rock-salt InN (Fm-3m) was studied in LDA, where its V/N equals 12.4 A^3/atom. When InN (P63mc) is measured, the volume is 15.39 Å³/atom (diffraction).

Within GFN1-xTB (tight binding), hcp Ru (P63/mmc) (+3% biaxial strain in the (10-10) plane, other dimensions held) is found to have an elastic strain energy of 39.44 meV/atom and an average in-plane stress (tensile positive) of 12.88 GPa.

Within RPBE, ZnO (F-43m) (-1.5% uniaxial strain along [111]) is found to have an elastic strain energy of 0.949 meV/atom and a longitudinal stress in uniaxial tension (+) or compression (−) of -2.082 GPa.

MoCo8Ni (P3m1, trigonal) was studied in EAM (force field), where its bulk modulus B0 equals 171 GPa.

Within MACE-MPA-0 (machine-learned potential), TiTaSiGe (Pmmn, orthorhombic) (under biaxial strain of -1.2% in the (100) plane) is found to have an elastic strain energy of 2.995 meV/atom and an average in-plane stress (tensile positive) of -2.505 GPa.

Ge9C (Cm, monoclinic) was studied in PET-MAD-S 1.6 (machine-learned potential), where its Voigt–Reuss–Hill shear modulus equals 49.36 GPa, its Hill-averaged Young's modulus equals 121.5 GPa, its Poisson's ratio (Voigt–Reuss–Hill average) equals 0.231, its empirical Vickers hardness estimate equals 7.453 GPa, its polycrystalline longitudinal sound velocity equals 5.089 km s⁻¹ and its polycrystalline shear wave velocity equals 3.009 km s⁻¹.

Within GGA-PBEsol, cubic perovskite caesium cadmium fluoride (remark: doubtful) is found to have a hole effective mass mh* harmonically averaged over directions of 1.020 m0.

Heusler TiCo2Sn was studied in optB88-vdW, where its largest atomic spin magnetic moment equals 1.012 μB, its Poisson's ratio (Voigt–Reuss–Hill average) equals 0.317, its polycrystalline longitudinal sound velocity equals 5.726 km s⁻¹, its polycrystalline shear wave velocity equals 2.964 km s⁻¹ and its θD^el equals 409.0 K. Measurements on it find an ordered moment of 1.03 μB (for Co, Moment per Co).

Within SevenNet-l3i5 (machine-learned potential), Na6CSe (R-3m, rhombohedral) (remark: doubtful: it relaxed to a cell whose proportions differ from the given one's by over 8%) is found to have a formation enthalpy of 0.04 eV atom⁻¹.

Within HSE06@PBE, w-aluminium nitride is found to have a calculated band gap Eg of 5.36 eV. Measurements on it find a band gap of 6.2 eV (adamantine, 300 K).

Within PBE+D3(BJ), SnPtSe4 (C2/m, monoclinic) (under biaxial strain of +2.4% in the (100) plane) is found to have a lattice constant a of 12.42 Å, a b-axis length of 3.902 Å, a cell length c of 6.736 Å, a density of 7.610 g/cm³, an average nearest-neighbor distance of 2.578 Å and a shortest bond length from Se to its first coordination sphere of 2.527 Å.

MnRhNiSn (F-43m) was studied in GGA-PBE, where its formation enthalpy equals -0.24 eV atom⁻¹.

Nb5CN4 (R-3m, rhombohedral) (at 3 gigapascals) was studied in r²SCAN, where its calculated band gap Eg equals 0.00 eV.

ordered PbSn2S1.5Se1.5 (P2/m, monoclinic) (under biaxial strain of -0.8% in the (001) plane) was studied in r²SCAN, where its calculated band gap Eg equals 0.00 eV.

KBiNb2O6 (P4/mmm, tetragonal) (at 5 gigapascals) was studied in RPBE, where its electronic density of states near the Fermi level (within about 0.2 eV) equals 0.414 states/eV per atom.

Within B3PW91, Cd3SeTe2 (P3m1, trigonal) is found to have a calculated min. direct gap of 1.256 eV.

Within MACE-MPA-0 (machine-learned potential), MnFe (P4/mmm, tetragonal) (+2.4% strain along the [001] axis, no transverse cell relaxation) is found to have a lowest optical phonon frequency at Γ (imaginary shown as negative) of 69.67 cm-1.

Pb2BiNbO6 (P4/mmm) was studied in r²SCAN, where its V/N equals 15.2 A^3/atom.

Li16Ta2N8O (R-3, rhombohedral) was studied in GGA-PBE, where its V/N equals 9.7 A^3/atom.

ordered K0.5Cs0.5Cl0.5I0.5 (P4/mmm, tetragonal) was studied in WC, where its conduction-band effective mass equals 0.40 m0.

Within GGA-PBEsol, BaSrHfRuO6 (F-43m, cubic) is found to have an electronic density of states near the Fermi level (within about 0.2 eV) of 0.265 states/eV per atom, a spin polarization near the Fermi level of -94.14 % and a largest atomic spin magnetic moment of 1.511 μB.

Within MACE-MPA-0 (machine-learned potential), B2 AlCo (Pm-3m) is found to have a V/N of 11.6 A^3/atom.

rock-salt titanium(III) nitride (under biaxial strain of +1.5% in the (001) plane) was studied in r²SCAN, where its electronic density of states near the Fermi level (within about 0.2 eV) equals 0.426 states/eV per atom, its average vF equals 7.045 10⁵ m/s, its elastic strain energy equals 8.126 meV/atom and its average in-plane stress (tensile positive) equals 9.245 GPa.

Cs3BrI2 (P4/mmm, tetragonal) was studied in GGA-PBEsol, where its calculated band gap Eg equals 3.78 eV.